{"compound": "ordered Si0.5Ge0.25Sn0.25", "space_group": "Cm", "system": "uniaxial strain ∥ [100]: -1.2%", "method": "LDA", "volume per atom [A^3/atom]": 23.3}
{"compound": "wurtzite MgTe", "method": "PBE", "G_Hill [GPa]": 12.07, "Young's modulus (Voigt–Reuss–Hill average) [GPa]": 32.37, "elastic stiffness constant C11 [GPa]": 51.30, "elastic stiffness constant C12 [GPa]": 27.68, "elastic stiffness constant C13 [GPa]": 23.13}
{"compound": "Sn4Cu3Ag7Pd2", "space_group": "Pm", "method": "PET-OMat-S (machine-learned potential)", "lowest Γ-point phonon frequency excluding acoustic modes (imaginary reported as negative) [cm-1]": 31.05}
{"compound": "diopside (CaMgSi2O6)", "space_group": "C2/c", "system": "-2% biaxial strain in the (001) plane", "method": "LDA", "hole eff. mass (directional harmonic avg.) [m_e]": 3.122, "energy relative to the unstrained structure [meV per atom]": 7.657, "average in-plane stress (tensile positive) [GPa]": -5.595}
{"compound": "A-type Y2O3", "method": "PBEsol", "volume per atom [A^3/atom]": 13.2, "lab value": "Y2O3 (Ia-3): volume = 14.89 Å³/atom (diffraction)"}
{"compound": "NiRu3", "space_group": "P-6m2", "method": "PBE", "remark": "without LO-TO splitting", "highest Γ-point phonon frequency [cm-1]": 267}
{"compound": "B4N3P", "space_group": "Cm", "method": "WC", "me* [m_e]": 0.43}
{"compound": "NiSi2", "space_group": "I4/mmm", "method": "MACE-MPA-0 (machine-learned potential)", "energy relative to the fluorite phase [meV per atom]": 339.3}
{"compound": "In2CuGeO6", "space_group": "P-6m2", "method": "LDA", "maximum atom-resolved spin moment [μB]": 0.591}
{"compound": "TaScAs2I2", "space_group": "Pm", "system": "at 1 GPa", "method": "PBE+D3(BJ)", "volume per atom [A^3/atom]": 26.0}
{"compound": "NbKO3", "space_group": "Pm-3m", "system": "in the unit cell of AgNbO3", "method": "PBE0", "theoretical lowest direct band-gap energy E_dir [eV]": 4.360}
{"compound": "BaAg2SnS4", "space_group": "I222", "system": "+1% biaxial strain in the (001) plane, other dimensions held", "method": "PBEsol", "energy relative to the unstrained structure [meV per atom]": 1.474, "average in-plane stress (tensile positive) [GPa]": 1.058}
{"compound": "TaNbP2", "space_group": "Cm", "method": "r2SCAN+rVV10", "density of states N(E) averaged over approximately EF ± 0.2 eV [states/eV per atom]": 0.160}
{"compound": "WNbS3Se", "system": "2D form", "method": "r2SCAN", "remark": "doubtful", "workfunction [eV]": 6.00}
{"compound": "IrWO6", "space_group": "P4/mmm", "system": "ε_biax = +1% in the (100) plane", "method": "LDA", "theoretical band gap [eV]": 0.00}
{"compound": "CaCdAl", "space_group": "P-62m", "method": "r2SCAN", "theoretical band gap [eV]": 0.00}